DFT results

Ti₃MoN₂ (space group Imm2, no. 44), (010) slab, 8.4 Å film
functional: GGA-PBE
work function Φ: 3.57 eV

ScInN2 (space group P4/mmm), (110) surface, 6.8 Å film
functional: GGA-PBEsol
work function Φ: 3.87 eV

niccolite (NiAs), (112̄0) slab, 5.5 Å film
functional: GGA-PBEsol
work function Φ: 4.91 eV

LaIn₃ (space group Pm3̄m, no. 221), (111) slab, 11.1 Å film
functional: GGA-PBE
work function Φ: 3.56 eV

AuCuSn₂, (010) thin film, about 11 Å thick ({0001} on the underlying hexagonal axes), with Si for the outermost Sn
functional: GGA-PBE
work function Φ: 4.70 eV

PtNiSi2 (space group P4mm), (110) surface, 9.2 Å film
functional: r²SCAN+rVV10
work function Φ: 4.94 eV

TaSi₂, (001) thin film, about 8 Å thick, with Ge for the outermost Si
functional: GGA-PBEsol
work function Φ: 4.11 eV

W₂Mo₃ (space group C2/m, no. 12), (110) slab, 12.6 Å film
functional: GGA-PBE
work function Φ: 4.35 eV

CsC₈ (space group P6/mmm, no. 191), (101̄0) slab, 17.2 Å film
functional: GGA-PBEsol
work function Φ: 2.86 eV

C11b Zr₂Pd, (100) slab, 8.3 Å film
functional: r²SCAN
work function Φ: 3.59 eV

C (space group Fmmm, no. 69), 2D slab, 3 layers
functional: optB88-vdW
work function Φ: 4.57 eV
measured: C (P63/mmc): work function = 4.8 eV (film, 7 layers, Kelvin probe force microscopy in ultra-high vacuum)

Li₄Mg (space group C2/m, no. 12), (100) slab, 20.5 Å film
functional: GGA-PBE
work function Φ: 3.07 eV